According to revPBE, lanthanum nickel carbide (LaNiC2) [Amm2] has a longitudinal sound speed of 5.89 km s⁻¹, a vT of 3.38 km s⁻¹ and a characteristic Debye temperature Θ of 457 K. When it is measured, the Debye temperature is 450 K (orthorhombic Amm2, ceramic, calorimetric, specific heat).

At the OFR2 level, lorándite TlAsS2 shows a calculated Eg (direct) of 1.72 eV. Experimentally, TlAsS2 (P21/c) has a band gap of 1.8 eV (lorandite).

According to B3LYP, zircon GdVO4 has a spin magnetic moment of Gd of 6.89 μ_B.

At the an optimally tuned hybrid with spin-orbit coupling level, barium mercury sulfide (BaHgS2) [Pmc21] (on the r2SCAN+rVV10 structure) shows a calculated electronic band gap of 2.35 eV.

According to optB88-vdW, PrNi5 [P6/mmm] (remark: 4f moments left out) has a spin magnetic moment of Ni of 0.35 μ_B.

According to LAK, alpha-Sn [Fd-3m] has a length of lattice vector a of 6.738 angstrom. Measurements on Sn (Fd-3m) find a = 6.489 Å (α, diamond, below 13 C).

At the vdW-DF3-opt2 level, Cu12Sb4S13 [I-43m] shows a net magnetization of 0.00 μB per atom.

According to GGA-PBEsol, KTP-type TlTiO(PO4) (remark: of the electrons alone, at long wavelengths) has a refractive index (RI) of 2.14 and a birefringence magnitude of 0.0864.